Computed values

ordered Cd0.5Zn0.5O (#156) (on the lattice of HgZnO2) was studied in DFT (PBEsol) (remark: without LO-TO splitting), where its highest-frequency Γ mode without LO–TO splitting equals 513 cm⁻¹. YSi2TaO8 (#119) (-2% uniaxial strain along [100]) was studied in r2SCAN meta-GGA, where its calculated band gap equals 3.8 eV. When unstrained BaZrO3 (cubic perovskite, Pm-3m) is measured, the band gap is 5.3 eV. cubic BaZrO3 (Pm-3m) (+2.4% uniaxial strain along [111], other dimensions held) was studied in DFT-LDA, where its calculated band gap equals 3.0 eV. Within SevenNet-0+D3(BJ) (machine-learned potential), In5Ga3Se5S3 (Pm) (+3% biaxial strain in the (001) plane) is found to have an atomic volume of 28 Å3/atom. Within DFT (PBE), ordered Hg0.5Mg0.5S (#156) (+2% uniaxial strain along [0001]) is found to have an a of 4.123 angstrom, a lattice parameter c of 6.842 angstrom, a D_calc of 4.764 g/cm^3, an average nearest-neighbor distance of 2.516 angstrom, a shortest Mg–neighbor distance in the first coordination shell of 2.493 angstrom and a first-shell Mg bond distance (max.) of 2.495 angstrom. Within HSE06@PBE, a sheet of SnSiS2Se2 (+1.5% biaxial strain in its plane) (remark: doubtful) is found to have an electron affinity χ of 5.7 eV. In4PAsSb2 (#160) (-1% biaxial strain in the (0001) plane) was studied in r2SCAN+rVV10 (remark: doubtful), where its density of states within about 0.2 eV of the Fermi energy equals 0.023 states/eV per atom. Within HSE06@PBE, SnC2O6 (#21) is found to have a calculated lowest direct band-gap energy E_dir of 4.274 eV. Within DFT (PBEsol), a two-dimensional crystal of NiV2O6 (+1.5% biaxial strain in its plane) is found to have a VBM depth below vacuum of 6.0 eV. PtPdSi2 (#11) was studied in SCAN (remark: doubtful: it includes the strain energy of another functional's geometry), where its ΔEf equals -0.7 eV atom⁻¹. 24R-SiC (-3% biaxial strain in the (0001) plane) was studied in PET-OMAD-S (machine-learned potential), where its E_strained − E_unstrained equals 35.01 meV/atom and its average in-plane stress (σxx + σyy)/2 (tensile > 0) equals -19.02 GPa. Within DFT (PBE), AlTaO4 (#65) (-1% biaxial strain in the (100) plane) is found to have an εs of 37. CrVO3 (R3) was studied in DFT (PBE), where its magnetic moment per atom equals 0.5 Bohr magnetons per atom. AlInGa2Sb4 (#115) (-0.5% biaxial strain in the (100) plane) was studied in DFT (PBE), where its lattice parameter c equals 12.60 angstrom, its D_calc equals 5.067 g/cm^3, its average nearest-neighbor distance equals 2.717 angstrom, its shortest Al–neighbor distance in the first coordination shell equals 2.704 angstrom, its first-shell Al bond distance (max.) equals 2.709 angstrom and its strain perpendicular to the (100) plane equals 0.378 %. cubic Cs3Sb was studied in GLLB-SC, where its electron effective mass m* equals 0.46 mₑ. Within LDA+U, CdCl2-type CoCl2 (+0.8% uniaxial strain along [11-20]) is found to have a magnetic moment per atom of 1.0 Bohr magnetons per atom. Within DFT (PBE), a two-dimensional crystal of Sn3ZnO4 (+3% biaxial strain in its plane) is found to have an electron effective mass m* of 0.51 mₑ. Within SevenNet-l3i5 (machine-learned potential), ordered Sn0.5Ge0.5 (#194) is found to have an atomic volume of 25 Å3/atom. double perovskite Cs2AgAsCl6 was studied in HSE06 hybrid DFT, where its calculated band gap equals 2.2 eV. Experimentally, MnPd3 (I4/mmm) has an ordered moment of 4 μB (powder, for Mn, neutron diffraction). Within PW91, D023 MnPd3 (#139) (spins alternating (100) planes) is found to have a max. atomic spin moment ms of 3.972 μB. Experimentally, unstrained VPd3 (D022, I4/mmm) has a = 3.847, c = 7.753 Å. D022 VPd3 (I4/mmm) (-2.4% biaxial strain in the (001) plane) was studied in DFT (PBEsol), where its a equals 3.722 angstrom, its lattice parameter c equals 7.932 angstrom, its D_calc equals 11.19 g/cm^3, its average nearest-neighbor distance equals 2.632 angstrom, its shortest V–neighbor distance in the first coordination shell equals 2.632 angstrom and its first-shell V bond distance (max.) equals 2.720 angstrom. LiSbO2 (Pmma) (+2% biaxial strain in the (001) plane) was studied in DFT (PBE), where its a equals 4.299 angstrom, its length of lattice vector b equals 4.383 angstrom, its lattice parameter c equals 6.170 angstrom, its D_calc equals 4.590 g/cm^3, its average nearest-neighbor distance equals 2.028 angstrom and its shortest Sb–neighbor distance in the first coordination shell equals 2.115 angstrom. Experiment gives unstrained Ti2InN (Cr2AlC type, P63/mmc) a band gap of 0 eV (a metal, no gap). Ti2InN (P63/mmc) (+3% uniaxial strain along [0001], other dimensions held) was studied in r2SCAN meta-GGA, where its calculated band gap equals 0.0 eV. ordered Hf0.125Ti0.875Si (#6) (-4.5% biaxial strain in the (001) plane) was studied in rev-vdW-DF2, where its density of states within about 0.4 eV of the Fermi energy equals 0.421 states/eV per atom. Within AM05, HgZnSTe (#25) (+0.8% biaxial strain in the (001) plane) is found to have a calculated band gap of 0.0 eV. Within SevenNet-0 (machine-learned potential), SiGe (Pm) is found to have an atomic volume of 22 Å3/atom. Within PBE+U, NaVNbO4 (#5) is found to have a max. atomic spin moment ms of 2.620 μB. Within DFT (PBEsol), Li3FeN2 (#72) (+1.2% uniaxial strain along [010]) is found to have a magnetic moment per atom of 0.1 Bohr magnetons per atom. Within DFT-LDA, ScCl3 (#148) (+4.5% biaxial strain in the (0001) plane, other dimensions held) is found to have an electron effective mass m* of 5.86 mₑ. AgNiZn (#189) was studied in DFT-LDA, where its atomic volume equals 14 Å3/atom. AlBN2 (#187) (at 0.5 GPa) was studied in HSE06 hybrid DFT, where its calculated band gap equals 3.6 eV. Within SevenNet-l3i5 (machine-learned potential), ordered Ga0.75Al0.25N (#156) is found to have an atomic volume of 11 Å3/atom.